Benchmark for CaSnO3 (R-3)

### Lattice constant a
| source | value | notes |
|---|---|---|
| r2SCAN | 5.515 Å | calculated |
| PBEsol | 5.506 Å | calculated |
| PBE | 5.563 Å | calculated |
| HSE06 | 5.5 Å | calculated |
| measured | 5.487 Å | diffraction |

### Volume
| source | value | notes |
|---|---|---|
| PBEsol+U | 13.58 Å³/atom | calculated |
| vdW-DF-C09 | 13.61 Å³/atom | calculated |
| rev-vdW-DF2 | 13.51 Å³/atom | calculated |
| MACE-MPA-0 (machine-learned potential) | 13.85 Å³/atom | calculated |
| r2SCAN | 13.37 Å³/atom | calculated |
| HSE06 | 13.35 Å³/atom | calculated |
| PBEsol | 13.33 Å³/atom | calculated |
| r2SCAN+D3(BJ) | 13.24 Å³/atom | calculated |
| vdW-DF | 14.49 Å³/atom | calculated |
| PBE0 | 13.34 Å³/atom | calculated |
| r2SCANh | 13.27 Å³/atom | calculated |
| PBE | 13.81 Å³/atom | calculated |
| SevenNet-0 (machine-learned potential) | 13.86 Å³/atom | calculated |
| LDA | 12.96 Å³/atom | calculated |
| measured | 13.29 Å³/atom | diffraction |

### Band gap
| source | value | notes |
|---|---|---|
| CAM-B3LYP | 7.97 eV | calculated |
| HISS+SOC | 5.82 eV | calculated |
| PBE0 | 5.59 eV | calculated |
| mTASK | 5.16 eV | calculated |
| rev-vdW-DF2 | 2.84 eV | calculated |
| mBJ | 4.87 eV | calculated |
| PBE | 2.94 eV | calculated |
| SCAN+rVV10 | 3.74 eV | calculated |
| GW (G0W0 from r2SCAN) | 5.47 eV | calculated |
| r2SCAN | 3.79 eV | calculated |
| HSE06 | 4.80 eV | calculated |
| LDA | 3.01 eV | calculated |
| vdW-DF-cx | 3.18 eV | calculated |
| HSE06@PBE | 4.72 eV | calculated |
| measured | 4.4 eV | powder, optical absorption |